Relaxed structures from a DFT study of Ba on As's site in As2Te3 (C2/m)

They can include metastable forms and reference structures, such as a clean host or a free molecule. Learned potentials proposed many of the starting structures, and made any amorphous part.

A periodic cell (As19BaTe30, charge -1), relaxed in r2SCAN+rVV10:
50
Lattice="-0.8559 0 9.9521 7.3066 -10.0542 0.0239 7.3066 10.0542 0.0239" pbc="T T T"
Te 12.747 0.005 0.343
Te 5.413 -5.993 0.364
Te 5.403 -2.01 0.378
Te 5.402 2.013 0.376
Te 5.416 6.001 0.364
As 10.137 -4.14 1.372
As 10.133 4.144 1.374
As 2.833 -1.903 1.506
As 10.263 0.003 1.501
As 2.832 1.908 1.503
Te 7.377 -7.932 2.523
Te 7.374 7.942 2.522
Te 7.504 -3.92 2.714
Te 7.499 3.924 2.709
Te 7.623 0.001 2.786
Te 3.682 0.002 3.28
Te 3.545 -3.984 3.385
Te 11.101 -2.036 3.361
Te 11.096 2.043 3.361
Te 3.553 3.986 3.384
As 8.315 -6.053 4.104
As 8.306 6.056 4.099
As 8.644 -2.014 4.254
As 8.638 2.016 4.25
Ba 0.84 0.003 5
As 5.318 -6.016 5.748
As 5.313 6.026 5.742
As 5.391 -2.017 5.751
As 12.265 0.002 5.807
As 5.389 2.022 5.751
Te 10.142 -4.045 6.566
Te 2.916 -2.098 6.593
Te 2.916 2.104 6.597
Te 10.144 4.053 6.567
Te 9.886 0.003 6.701
Te 6.241 -8.041 7.223
Te 6.387 -4.004 7.23
Te 6.387 4.013 7.222
Te 6.239 8.046 7.22
Te 6.357 0.001 7.257
As 3.654 -4.014 8.605
As 10.827 -2.052 8.635
As 3.612 0.001 8.619
As 10.827 2.061 8.633
As 3.659 4.019 8.604
Te 8.426 -6.037 9.528
Te 8.422 6.039 9.528
Te 1.062 0 9.559
Te 8.347 -1.992 9.681
Te 8.346 1.998 9.677

A periodic cell (As19BaTe30, charge +1), relaxed in r2SCAN+rVV10 with forces of up to 0.16 eV/Å left:
50
Lattice="-0.8559 0 9.9521 7.3066 -10.0542 0.0239 7.3066 10.0542 0.0239" pbc="T T T"
Te 12.709 0.003 0.254
Te 5.388 -5.984 0.371
Te 5.26 -2.009 0.433
Te 5.26 2.016 0.434
Te 5.382 5.986 0.364
As 2.638 -2.038 1.248
As 10.238 0.015 1.249
As 2.642 2.053 1.256
As 10.197 -4.036 1.602
As 10.2 4.045 1.599
Te 7.124 7.9 2.545
Te 7.134 -7.889 2.555
Te 7.516 -3.861 2.887
Te 7.51 3.863 2.869
Te 7.8 -0.001 3.043
Te 5.117 0.022 3.179
Te 3.449 -3.884 3.401
Te 11.123 -2.085 3.44
Te 11.116 2.089 3.437
Te 3.462 3.889 3.39
As 8.21 -6.071 4.137
As 8.191 6.073 4.125
Ba 1.798 0 4.154
As 8.75 -2.207 4.647
As 8.733 2.194 4.623
As 12.378 0.006 5.623
As 5.176 -6.006 5.665
As 5.172 6.018 5.661
As 5.396 -1.96 5.796
As 5.394 1.958 5.793
Te 9.962 -4.123 6.601
Te 2.892 -2.044 6.577
Te 9.964 0.008 6.639
Te 2.886 2.027 6.553
Te 9.969 4.123 6.604
Te 6.168 -8.041 7.063
Te 6.17 8.051 7.057
Te 6.259 -4.112 7.305
Te 6.257 4.122 7.3
Te 6.355 -0.001 7.385
As 10.832 2.106 8.546
As 10.836 -2.09 8.554
As 3.561 0.002 8.561
As 3.62 4.012 8.645
As 3.622 -4.022 8.655
Te 0.978 0.002 9.399
Te 8.316 -6.066 9.642
Te 8.321 6.068 9.641
Te 8.359 -2.041 9.679
Te 8.357 2.054 9.672

A periodic cell (As19BaTe30, charge +3), relaxed in r2SCAN+rVV10:
50
Lattice="-0.8559 0 9.9521 7.3066 -10.0542 0.0239 7.3066 10.0542 0.0239" pbc="T T T"
Te 12.748 0.039 0.251
Te 5.403 5.996 0.329
Te 5.397 -6.01 0.365
Te 5.258 -2.033 0.505
Te 5.272 2.09 0.495
As 2.641 -2.047 1.241
As 10.323 0.034 1.321
As 2.648 2.077 1.319
As 10.196 -4.012 1.614
As 10.205 4.039 1.579
Te 6.986 7.81 2.382
Te 7.127 -7.866 2.54
Te 7.506 -3.85 2.844
Te 7.477 3.856 2.767
Te 7.805 -0.019 3.034
Te 5.095 0.041 3.165
Te 11.081 2.11 3.427
Te 3.329 -3.794 3.523
Te 11.088 -2.054 3.454
Te 3.396 3.962 3.498
As 8.047 6.074 4.086
As 8.133 -6.045 4.165
Ba 1.678 -0.153 4.163
As 8.665 2.178 4.549
As 8.698 -2.202 4.636
As 12.393 0.039 5.633
As 5.246 -5.955 5.714
As 5.227 6.019 5.699
As 5.495 -1.959 5.835
As 5.464 1.93 5.773
Te 10.003 -4.082 6.599
Te 9.944 0.04 6.617
Te 2.94 1.975 6.554
Te 10.018 4.146 6.597
Te 2.966 -1.967 6.675
Te 6.216 8.099 7.045
Te 6.198 -8.031 7.08
Te 6.318 -4.076 7.338
Te 6.284 4.091 7.282
Te 6.427 0 7.399
As 10.827 2.129 8.53
As 10.825 -2.044 8.563
As 3.622 0.01 8.638
As 3.605 3.99 8.61
As 3.634 -4.039 8.658
Te 1 0.056 9.427
Te 8.337 6.089 9.588
Te 8.346 -6.07 9.658
Te 8.368 -2.013 9.713
Te 8.378 2.122 9.736

A periodic cell (As19BaTe30, atomic moments summing to 0.6 μB), relaxed in r2SCAN+rVV10 with forces of up to 0.11 eV/Å left:
50
Lattice="-0.8559 0 9.9521 7.3066 -10.0542 0.0239 7.3066 10.0542 0.0239" pbc="T T T"
Te 12.882 0.006 0.251
Te 5.385 -5.981 0.398
Te 5.387 5.984 0.382
Te 5.251 -1.979 0.481
Te 5.265 2 0.464
As 2.648 -2.101 1.318
As 2.67 2.119 1.317
As 10.179 -4.051 1.445
As 10.403 -0.002 1.496
As 10.175 4.055 1.46
Te 7.121 -7.861 2.602
Te 7.101 7.872 2.59
Te 7.409 -3.861 2.72
Te 7.809 0.001 2.675
Te 7.404 3.861 2.721
Te 3.403 -3.926 3.419
Te 11.055 -2.085 3.427
Te 11.053 2.093 3.429
Te 3.423 3.94 3.402
Te 4.787 0.002 3.536
As 8.168 -5.987 4.124
As 8.145 5.997 4.12
As 8.565 -2.051 4.31
As 8.564 2.052 4.314
Ba 1.411 -0.013 4.485
As 5.345 1.837 5.645
As 5.352 -1.884 5.685
As 12.453 0.007 5.675
As 5.314 -5.956 5.787
As 5.317 5.968 5.784
Te 10.1 -4.079 6.607
Te 2.887 -2.057 6.617
Te 2.896 2.06 6.605
Te 10.097 4.091 6.617
Te 10.024 0.009 6.663
Te 6.288 -8.069 7.109
Te 6.29 8.088 7.105
Te 6.377 -0.008 7.301
Te 6.304 -4.058 7.386
Te 6.304 4.068 7.371
As 3.676 -4.041 8.621
As 10.887 -2.024 8.585
As 3.545 -0.001 8.594
As 10.878 2.034 8.582
As 3.693 4.046 8.598
Te 0.978 0.003 9.424
Te 8.34 -6.056 9.62
Te 8.332 6.061 9.625
Te 8.406 -1.988 9.682
Te 8.4 1.998 9.686

A periodic cell (As19BaTe30, charge +2, atomic moments summing to 0.6 μB), relaxed in r2SCAN+rVV10:
50
Lattice="-0.8559 0 9.9521 7.3066 -10.0542 0.0239 7.3066 10.0542 0.0239" pbc="T T T"
Te 12.733 0.019 0.254
Te 5.378 5.998 0.348
Te 5.386 -5.984 0.376
Te 5.255 -2.011 0.482
Te 5.255 2.062 0.463
As 2.635 -2.034 1.268
As 10.295 0.027 1.296
As 2.638 2.068 1.29
As 10.194 -4.023 1.591
As 10.202 4.048 1.592
Te 7.112 -7.872 2.549
Te 7.065 7.871 2.483
Te 7.484 3.868 2.826
Te 7.497 -3.849 2.85
Te 7.802 0.005 3.046
Te 5.091 0.048 3.203
Te 11.102 -2.07 3.43
Te 11.098 2.1 3.428
Te 3.417 3.925 3.439
Te 3.387 -3.86 3.461
As 8.154 -6.048 4.147
As 8.114 6.076 4.118
Ba 1.691 -0.058 4.19
As 8.715 -2.194 4.616
As 8.697 2.192 4.583
As 12.403 0.028 5.643
As 5.24 -5.97 5.718
As 5.221 6.018 5.698
As 5.469 -1.945 5.818
As 5.456 1.949 5.788
Te 9.994 -4.094 6.586
Te 2.946 -2.006 6.607
Te 9.961 0.028 6.621
Te 2.936 2.017 6.559
Te 10.013 4.136 6.601
Te 6.212 -8.037 7.085
Te 6.206 8.08 7.065
Te 6.306 -4.077 7.331
Te 6.276 4.11 7.305
Te 6.407 0.01 7.405
As 10.826 2.122 8.542
As 10.818 -2.072 8.559
As 3.594 0.008 8.605
As 3.608 4.027 8.63
As 3.624 -4.018 8.662
Te 0.993 0.02 9.405
Te 8.322 -6.077 9.634
Te 8.329 6.096 9.623
Te 8.357 -2.028 9.693
Te 8.367 2.093 9.696

A periodic cell (As19BaTe30, charge -1), relaxed in r2SCAN+rVV10:
50
Lattice="-0.8559 0 9.9521 7.3066 -10.0542 0.0239 7.3066 10.0542 0.0239" pbc="T T T"
Te 5.345 -6.127 0.366
Te 5.347 6.131 0.367
Te 12.685 0 0.476
Te 5.512 -2.335 0.7
Te 5.511 2.334 0.694
As 10.083 -3.998 1.433
As 10.134 -0.003 1.372
As 10.074 3.991 1.421
As 2.869 -1.999 1.49
As 2.858 1.999 1.477
Te 7.347 -0.001 2.505
Te 7.421 4.159 2.746
Te 7.423 -4.157 2.752
Te 7.558 -8.017 2.977
Te 7.556 8.017 2.977
Te 3.684 -4.161 3.417
Te 10.821 -1.992 3.379
Te 3.743 -0.001 3.384
Te 10.818 1.992 3.377
Te 3.685 4.157 3.407
As 8.318 -1.997 4.075
As 8.314 1.999 4.072
As 1.309 -0.001 4.399
As 8.59 -6.045 4.459
As 8.584 6.044 4.459
As 5.067 -2.154 5.491
As 5.096 2.151 5.516
As 5.311 -6.057 5.779
As 5.311 6.057 5.785
As 12.765 0.001 5.864
Te 2.59 -2.146 6.448
Te 6.563 -0.007 6.401
Te 2.608 2.147 6.448
Te 10.236 0.001 6.491
Te 10.149 -3.961 6.662
Te 10.153 3.959 6.663
Te 6.261 -3.984 7.144
Te 6.268 3.994 7.164
Te 6.358 -8.029 7.337
Te 6.356 8.029 7.338
Ba 4.02 -0.006 8.495
As 10.87 -1.956 8.586
As 10.879 1.955 8.587
As 3.605 -4.152 8.656
As 3.611 4.149 8.663
Te 8.375 -6.051 9.638
Te 8.334 -1.975 9.553
Te 8.339 1.97 9.553
Te 8.373 6.05 9.636
Te 0.955 -0.006 9.847

A periodic cell (As19BaTe30, charge +1), relaxed in r2SCAN+rVV10:
50
Lattice="-0.8559 0 9.9521 7.3066 -10.0542 0.0239 7.3066 10.0542 0.0239" pbc="T T T"
Te 5.377 -6.214 0.295
Te 12.521 0 0.258
Te 5.374 6.211 0.3
Te 0.59 -0.006 0.449
Te 5.64 -2.246 0.479
Te 5.641 2.25 0.485
As 10.052 -3.89 1.26
As 10.057 3.884 1.261
As 9.894 -0.003 1.471
As 2.946 -2.292 1.638
As 2.954 2.283 1.643
Te 7.402 0.001 2.526
Te 7.466 -4.131 2.724
Te 7.472 4.126 2.741
Te 7.784 -7.979 2.973
Te 7.785 7.974 2.978
Te 10.78 -1.982 3.283
Te 10.786 1.977 3.281
Te 3.782 -4.17 3.358
Te 3.954 0.001 3.402
Te 3.776 4.171 3.357
As 8.298 -2.069 4.133
As 8.31 2.064 4.143
As 1.555 0 4.441
As 8.7 -5.907 4.51
As 8.709 5.907 4.518
As 5.436 -6.042 5.716
As 5.219 -2.008 5.668
As 5.219 2.008 5.669
As 5.446 6.036 5.723
As 12.79 -0.005 5.761
Te 10.215 -3.972 6.426
Te 2.706 -2.174 6.425
Te 10.252 -0.006 6.391
Te 2.703 2.177 6.424
Te 10.207 3.973 6.429
Te 6.385 -4.008 7.172
Te 6.008 -0.001 7.245
Te 6.388 3.999 7.18
Te 6.356 -8.069 7.318
Te 6.359 8.064 7.323
As 10.856 -2.034 8.358
As 10.856 2.025 8.352
As 3.785 -4.092 8.704
As 3.781 4.093 8.703
Ba 2.805 0.001 8.952
Te 8.296 -2.021 9.41
Te 8.297 2.015 9.413
Te 8.459 -6.085 9.613
Te 8.461 6.081 9.614

A periodic cell (As19BaTe30, charge +1), relaxed in r2SCAN+rVV10 with forces of up to 0.13 eV/Å left:
50
Lattice="-0.8559 0 9.9521 7.3066 -10.0542 0.0239 7.3066 10.0542 0.0239" pbc="T T T"
Te 12.686 0 0.245
Te 5.376 -5.994 0.367
Te 5.337 5.997 0.357
Te 5.304 -1.998 0.451
Te 5.262 1.991 0.454
As 2.67 -2.032 1.265
As 10.28 0.075 1.331
As 2.628 2.019 1.281
As 10.17 4.107 1.517
As 10.158 -4.068 1.583
Te 7.154 -7.93 2.535
Te 7.161 7.92 2.484
Te 7.453 3.906 2.746
Te 7.494 -3.896 2.896
Te 7.713 -0.026 2.984
Te 3.43 -3.904 3.386
Te 11.113 -2.101 3.412
Te 5.022 0.022 3.374
Te 11.054 2.097 3.382
Te 3.453 3.876 3.369
As 8.207 -6.113 4.134
As 8.17 6.075 4.079
As 8.615 2.156 4.436
As 8.749 -2.217 4.619
Ba 1.099 -0.019 4.776
As 5.3 -5.985 5.729
As 12.315 -0.002 5.669
As 5.208 6.002 5.686
As 5.551 -1.915 5.77
As 5.525 1.954 5.784
Te 3.054 -2.074 6.516
Te 3.016 2.032 6.508
Te 9.983 -4.145 6.576
Te 9.889 0.015 6.61
Te 10.08 4.133 6.573
Te 6.206 -8.077 7.106
Te 6.169 8.057 7.081
Te 6.376 -4.107 7.331
Te 6.316 4.154 7.317
Te 6.462 0.014 7.413
As 10.788 2.143 8.534
As 3.708 -4.011 8.606
As 10.727 -2.094 8.575
As 3.613 -0.006 8.561
As 3.649 3.992 8.635
Te 1.02 -0.021 9.353
Te 8.343 -6.11 9.63
Te 8.385 6.111 9.588
Te 8.292 -2.044 9.703
Te 8.336 2.075 9.652

A periodic cell (As39BaTe60, atomic moments summing to 0.7 μB), relaxed in r2SCAN+rVV10:
100
Lattice="-14.6132 0 -0.0479 -6.4507 10.0542 -9.9761 -6.4507 -10.0542 -9.9761" pbc="T T T"
Te -14.74 -0.003 -19.608
As -17.308 -0.002 -18.548
Te -12.743 -2.255 -17.335
Te -12.717 2.259 -17.296
Te -19.898 0.012 -17.144
Te -23.744 -0.026 -16.68
Te -16.399 -2.043 -16.607
Te -16.391 2.034 -16.609
As -11.683 -4.064 -15.725
As -11.662 4.081 -15.692
As -18.867 -2.019 -15.627
As -18.849 2.045 -15.615
Ba -12.107 -0.009 -14.911
As -15.393 -0.023 -14.524
As -15.078 -4.096 -14.397
As -22.291 -2.056 -14.41
As -22.33 2.005 -14.445
As -15.108 4.074 -14.434
Te -17.53 -4.081 -13.405
Te -17.706 -0.016 -13.383
Te -17.553 4.07 -13.434
Te -10.154 -6.042 -13.315
Te -10.075 -2.117 -13.305
Te -10.093 2.091 -13.306
Te -10.167 6.056 -13.332
Te -13.966 -6.074 -12.869
Te -21.24 -4.06 -12.864
Te -14.108 -2.07 -12.901
Te -21.282 -0.018 -12.912
Te -14.111 2.055 -12.923
Te -21.265 4.022 -12.903
Te -13.991 6.063 -12.899
As -16.691 2.033 -11.456
As -9.258 -8.059 -11.362
As -16.617 -6.105 -11.408
As -9.232 -4.094 -11.364
As -16.686 -2.062 -11.436
As -9.269 -0.016 -11.429
As -9.234 4.071 -11.391
As -16.645 6.09 -11.447
As -9.262 8.038 -11.386
Te -19.133 -6.036 -10.381
Te -11.82 -4.031 -10.381
Te -11.843 -0.005 -10.426
Te -11.835 4.038 -10.409
Te -19.16 6.038 -10.408
Te -11.804 -8.054 -10.315
Te -19.188 -2.006 -10.334
Te -19.196 2.004 -10.346
Te -11.814 8.067 -10.334
Te -15.668 0.01 -9.772
Te -15.684 4.02 -9.755
Te -15.648 -8.032 -9.654
Te -15.665 -4.008 -9.719
Te -8.322 -1.989 -9.662
Te -8.329 2.004 -9.686
Te -8.318 6.003 -9.663
Te -15.663 8.013 -9.681
Te -8.298 -6.007 -9.634
As -18.208 -4.042 -8.662
As -10.884 2.012 -8.668
As -18.216 4.064 -8.681
As -10.892 5.981 -8.663
As -10.874 -5.967 -8.628
As -10.873 -1.974 -8.643
As -18.173 0.022 -8.632
As -18.221 -8.123 -8.468
As -18.231 8.112 -8.507
Te -13.466 -5.993 -7.155
Te -13.5 -1.983 -7.208
Te -13.516 2.024 -7.236
Te -6.204 3.92 -7.171
Te -13.485 6.025 -7.193
Te -6.182 -3.899 -7.137
Te -6.171 0.013 -7.115
Te -17.32 -6.028 -6.679
Te -9.967 -3.969 -6.699
Te -17.237 -2 -6.686
Te -10.003 0.019 -6.724
Te -17.253 2.025 -6.693
Te -9.987 3.981 -6.718
Te -17.336 6.02 -6.707
As -12.39 -3.965 -5.652
As -12.45 0.032 -5.722
As -12.422 4.009 -5.694
As -5.067 -1.966 -5.62
As -5.086 2.006 -5.634
As -15.906 -4.011 -4.439
As -8.597 -1.975 -4.374
As -15.897 -0.01 -4.43
As -8.586 1.972 -4.351
As -15.881 3.98 -4.396
Te -11.062 -1.963 -3.408
Te -11.047 2.003 -3.388
Te -3.704 0.015 -3.33
Te -14.811 -2.018 -2.928
Te -14.797 1.991 -2.904
Te -7.513 -0.007 -2.844
As -10.159 0 -1.347
Te -12.709 0.014 -0.338

A periodic cell (As39BaTe60, charge -1), relaxed in r2SCAN+rVV10:
100
Lattice="-14.6132 0 -0.0479 -6.4507 10.0542 -9.9761 -6.4507 -10.0542 -9.9761" pbc="T T T"
Te -14.787 0 -19.631
As -17.349 0.002 -18.546
Te -12.762 -2.254 -17.317
Te -12.759 2.257 -17.315
Te -19.93 0.001 -17.131
Te -23.78 -0.001 -16.669
Te -16.417 -2.027 -16.616
Te -16.414 2.026 -16.617
As -11.704 -4.047 -15.683
As -11.697 4.05 -15.684
As -18.876 -2.016 -15.609
As -18.872 2.028 -15.607
Ba -12.146 0.005 -14.933
As -15.135 -4.061 -14.408
As -22.336 -2.027 -14.387
As -15.394 -0.005 -14.412
As -22.328 2.023 -14.386
As -15.145 4.061 -14.418
Te -17.586 -4.048 -13.412
Te -17.756 -0.001 -13.362
Te -17.598 4.051 -13.422
Te -10.223 -6.028 -13.326
Te -10.127 -2.078 -13.296
Te -10.121 2.086 -13.289
Te -10.222 6.027 -13.324
Te -14.022 -6.056 -12.894
Te -21.282 -4.041 -12.868
Te -14.13 -2.048 -12.867
Te -21.298 -0.002 -12.863
Te -14.137 2.051 -12.872
Te -21.287 4.035 -12.863
Te -14.037 6.057 -12.9
As -9.31 -8.052 -11.394
As -16.681 -6.1 -11.43
As -9.283 -4.083 -11.37
As -16.75 -2.056 -11.401
As -9.309 -0.003 -11.394
As -16.753 2.046 -11.398
As -9.283 4.085 -11.36
As -16.697 6.099 -11.434
As -9.317 8.048 -11.396
Te -19.187 -6.023 -10.388
Te -11.86 -4.019 -10.364
Te -11.867 0.001 -10.382
Te -11.863 4.019 -10.368
Te -19.2 6.025 -10.39
Te -11.854 -8.052 -10.327
Te -19.227 -2.015 -10.29
Te -19.235 2.003 -10.292
Te -11.859 8.053 -10.33
Te -15.688 -8.026 -9.681
Te -8.356 -6.011 -9.659
Te -15.712 -4.022 -9.712
Te -15.717 0.007 -9.723
Te -15.723 4.03 -9.718
Te -8.358 6.019 -9.656
Te -15.695 8.023 -9.687
Te -8.361 -2.003 -9.636
Te -8.362 2.007 -9.638
As -10.907 -6.004 -8.618
As -18.24 -4.089 -8.63
As -10.905 -2 -8.611
As -18.213 0 -8.57
As -10.906 2.012 -8.608
As -18.252 4.091 -8.638
As -10.914 6.009 -8.621
As -18.253 -8.125 -8.474
As -18.254 8.136 -8.468
Te -13.512 -6.018 -7.156
Te -13.543 -2.007 -7.181
Te -13.545 2.021 -7.187
Te -13.517 6.026 -7.16
Te -6.226 -3.925 -7.123
Te -6.216 -0.001 -7.072
Te -6.233 3.931 -7.123
Te -17.342 -6.039 -6.666
Te -10.001 -3.991 -6.666
Te -10.035 0.006 -6.661
Te -10.01 4.001 -6.666
Te -17.35 6.039 -6.669
Te -17.28 -2.017 -6.64
Te -17.286 2.021 -6.645
As -12.492 0.006 -5.678
As -12.439 -4.005 -5.631
As -5.118 -1.995 -5.578
As -5.124 1.999 -5.583
As -12.45 4.015 -5.637
As -15.99 -0.002 -4.477
As -15.948 -4.015 -4.422
As -8.673 -1.988 -4.389
As -8.665 1.99 -4.385
As -15.95 4.011 -4.426
Te -11.134 -1.989 -3.394
Te -11.125 2.002 -3.387
Te -3.789 0.001 -3.337
Te -14.871 -2.002 -2.946
Te -7.576 -0.001 -2.879
Te -14.869 2.004 -2.948
As -10.213 0.002 -1.358
Te -12.752 0.003 -0.32

A periodic cell (As19BaTe30, charge +1), relaxed in r2SCAN+rVV10 with forces of up to 0.17 eV/Å left:
50
Lattice="-0.8559 0 9.9521 7.3066 -10.0542 0.0239 7.3066 10.0542 0.0239" pbc="T T T"
Te 12.7 0.001 0.215
Te 5.358 -5.979 0.338
Te 5.354 5.979 0.329
Te 5.234 -2.004 0.406
Te 5.233 2.018 0.387
As 2.613 -2.039 1.223
As 10.245 0.006 1.224
As 2.619 2.049 1.221
As 10.179 -4.039 1.549
As 10.182 4.043 1.558
Te 7.109 -7.902 2.517
Te 7.094 7.901 2.502
Te 7.48 -3.863 2.836
Te 7.479 3.864 2.832
Te 7.794 -0.002 3.018
Te 5.09 0.019 3.186
Te 3.425 -3.895 3.368
Te 11.099 -2.089 3.377
Te 11.103 2.089 3.38
Te 3.435 3.904 3.357
As 8.176 -6.071 4.092
Ba 1.737 -0.033 4.144
As 8.163 6.075 4.087
As 8.722 -2.208 4.579
As 8.724 2.202 4.574
As 12.386 0.002 5.596
As 5.188 6.005 5.65
As 5.192 -6.002 5.655
As 5.406 1.946 5.749
As 5.392 -1.955 5.762
Te 2.878 -2.034 6.515
Te 2.902 2.052 6.528
Te 9.966 -4.105 6.554
Te 9.961 0.006 6.586
Te 9.972 4.11 6.563
Te 6.179 -8.05 7.038
Te 6.175 8.052 7.035
Te 6.248 -4.108 7.276
Te 6.236 4.11 7.273
Te 6.353 -0.002 7.36
As 10.802 -2.093 8.517
As 3.541 -0.006 8.526
As 10.803 2.094 8.511
As 3.592 -4.019 8.621
As 3.586 4.034 8.616
Te 0.958 0 9.356
Te 8.282 -6.079 9.597
Te 8.335 -2.044 9.631
Te 8.337 2.058 9.629
Te 8.29 6.082 9.603

A periodic cell (As39BaTe60, charge +1), relaxed in r2SCAN+rVV10:
100
Lattice="-14.6132 0 -0.0479 -6.4507 10.0542 -9.9761 -6.4507 -10.0542 -9.9761" pbc="T T T"
Te -14.817 0.005 -19.653
As -17.313 0.021 -18.765
Te -12.966 -2.341 -17.246
Te -12.958 2.356 -17.231
Te -19.787 -0.018 -17.079
Te -22.514 0.002 -16.733
Te -16.453 -2.063 -16.559
Te -16.455 2.056 -16.565
Ba -11.104 0.017 -15.872
As -11.754 -4.082 -15.683
As -11.749 4.112 -15.672
As -18.822 -2.193 -15.396
As -18.833 2.186 -15.406
As -15.193 -4.004 -14.485
As -15.175 -0.031 -14.464
As -15.193 3.96 -14.502
As -22.291 -2.009 -14.305
As -22.293 2 -14.292
Te -17.621 -4.054 -13.406
Te -17.594 -0.003 -13.371
Te -17.617 4.031 -13.428
Te -10.249 -6.039 -13.322
Te -10.158 -2.016 -13.335
Te -10.159 2.014 -13.331
Te -10.237 6.045 -13.312
Te -14.063 -2.031 -12.967
Te -14.066 1.992 -12.987
Te -14.091 -6.041 -12.896
Te -14.077 6.013 -12.896
Te -21.28 -0.01 -12.767
Te -21.323 -4.117 -12.747
Te -21.309 4.1 -12.743
As -9.358 -7.982 -11.459
As -16.651 1.991 -11.452
As -9.355 7.976 -11.452
As -16.6 -6.084 -11.425
As -9.338 -4.067 -11.357
As -16.657 -2.021 -11.446
As -9.344 -0.009 -11.406
As -16.572 6.061 -11.434
As -9.33 4.052 -11.349
Te -11.902 -8.033 -10.358
Te -19.187 -2.032 -10.353
Te -11.889 0.002 -10.381
Te -19.175 2.036 -10.357
Te -11.893 8.034 -10.359
Te -19.183 -6.095 -10.302
Te -11.921 -4.019 -10.333
Te -11.91 4.023 -10.322
Te -19.169 6.081 -10.303
Te -15.74 -8.01 -9.677
Te -8.414 -5.993 -9.674
Te -15.668 -4.015 -9.703
Te -8.394 -2.018 -9.66
Te -15.693 -0.006 -9.749
Te -8.391 2.01 -9.657
Te -15.659 4.015 -9.703
Te -8.422 5.988 -9.667
Te -15.737 8.001 -9.694
As -18.286 7.976 -8.688
As -18.28 -7.944 -8.648
As -10.964 -5.971 -8.576
As -18.179 -3.984 -8.582
As -10.944 -1.99 -8.625
As -18.221 0.017 -8.637
As -10.939 2.001 -8.621
As -18.165 4.019 -8.575
As -10.963 5.995 -8.578
Te -6.232 -3.899 -7.15
Te -13.562 -1.984 -7.178
Te -6.22 0.006 -7.151
Te -13.562 1.989 -7.184
Te -6.233 3.916 -7.163
Te -13.544 -5.997 -7.061
Te -13.549 5.995 -7.058
Te -17.393 -6.041 -6.652
Te -10.038 -3.989 -6.683
Te -17.306 -2.005 -6.697
Te -10.027 -0.008 -6.675
Te -17.302 1.995 -6.69
Te -10.042 3.98 -6.674
Te -17.394 6.042 -6.648
As -12.474 0.006 -5.681
As -12.473 -3.957 -5.645
As -5.149 -1.957 -5.631
As -5.15 1.982 -5.636
As -12.485 3.963 -5.647
As -15.943 -4.042 -4.371
As -8.658 -2.014 -4.407
As -15.97 -0.01 -4.412
As -8.679 1.987 -4.412
As -15.959 4.029 -4.387
Te -11.097 -2.007 -3.39
Te -3.792 -0.005 -3.361
Te -11.112 2.002 -3.379
Te -14.895 -2.015 -2.896
Te -7.6 -0.008 -2.896
Te -14.914 2.005 -2.905
As -10.248 -0.006 -1.486
Te -12.782 -0.008 -0.419

A periodic cell (As39BaTe60, charge +1), relaxed in r2SCAN+rVV10:
100
Lattice="-14.6132 0 -0.0479 -6.4507 10.0542 -9.9761 -6.4507 -10.0542 -9.9761" pbc="T T T"
Te -14.841 0.008 -19.597
As -17.347 0.02 -18.734
Te -12.714 -2.209 -17.283
Te -12.737 2.231 -17.273
Te -20.005 0.01 -17.114
Te -16.456 -2.038 -16.574
Te -16.513 2.038 -16.593
Te -22.744 0.032 -16.523
As -11.649 -4.021 -15.681
As -11.672 4.052 -15.676
As -18.945 2.126 -15.535
As -18.817 -2.228 -15.386
Ba -12.085 0.009 -14.868
As -15.174 -4.019 -14.505
As -15.381 -0.007 -14.464
As -15.184 4.028 -14.471
As -22.135 -1.973 -14.34
As -22.13 2.001 -14.323
Te -17.636 -4.073 -13.466
Te -17.746 0.014 -13.361
Te -17.621 4.071 -13.407
Te -10.159 -6.02 -13.318
Te -9.961 -2.054 -13.347
Te -9.964 2.079 -13.343
Te -10.165 6.029 -13.31
Te -14.045 -6.02 -12.945
Te -14.144 -2.043 -12.935
Te -14.132 2.054 -12.919
Te -14.035 6.025 -12.938
Te -21.216 -4.122 -12.719
Te -21.171 0.009 -12.739
Te -21.219 4.146 -12.7
As -16.574 6.084 -11.457
As -9.323 -7.979 -11.445
As -16.569 -6.118 -11.421
As -16.753 -2.009 -11.405
As -9.256 0.011 -11.39
As -16.743 2.049 -11.413
As -9.33 7.994 -11.432
As -9.225 -4.063 -11.327
As -9.213 4.082 -11.323
Te -11.865 -8.02 -10.406
Te -11.85 -3.997 -10.387
Te -11.83 0.005 -10.448
Te -11.845 4.008 -10.374
Te -11.869 8.021 -10.389
Te -19.122 -6.114 -10.282
Te -19.215 -2.041 -10.286
Te -19.207 2.066 -10.287
Te -19.106 6.117 -10.283
Te -15.717 0.002 -9.763
Te -15.646 -8.004 -9.712
Te -15.668 -3.995 -9.72
Te -15.652 4.01 -9.715
Te -15.629 8.025 -9.72
Te -8.379 -6.024 -9.622
Te -8.342 -2.006 -9.614
Te -8.334 2.018 -9.612
Te -8.371 6.043 -9.617
As -18.248 -8 -8.598
As -10.942 -5.972 -8.615
As -10.907 -2.001 -8.637
As -18.216 0.018 -8.578
As -10.902 2.01 -8.638
As -10.937 5.978 -8.605
As -18.214 8.013 -8.621
As -18.147 -4.027 -8.542
As -18.13 4.05 -8.538
Te -13.537 -1.984 -7.205
Te -13.531 1.974 -7.208
Te -13.553 -5.967 -7.137
Te -6.192 -3.933 -7.115
Te -6.187 0.014 -7.07
Te -6.176 3.959 -7.11
Te -13.518 5.972 -7.072
Te -10.027 -3.986 -6.695
Te -17.267 -2 -6.67
Te -10.007 -0.002 -6.672
Te -17.256 2.009 -6.676
Te -10.003 3.98 -6.7
Te -17.313 -6.025 -6.649
Te -17.283 6.042 -6.646
As -12.47 -3.964 -5.654
As -12.466 -0.005 -5.686
As -5.097 -1.982 -5.575
As -5.087 2.005 -5.575
As -12.444 3.934 -5.643
As -8.636 -1.987 -4.436
As -15.901 0.004 -4.402
As -8.644 1.987 -4.439
As -15.849 4.035 -4.358
As -15.856 -4.019 -4.346
Te -11.073 -1.991 -3.394
Te -3.742 0.006 -3.376
Te -11.078 1.987 -3.395
Te -14.845 -1.981 -2.859
Te -7.542 0.001 -2.925
Te -14.842 1.992 -2.861
As -10.164 -0.011 -1.445
Te -12.705 -0.001 -0.371
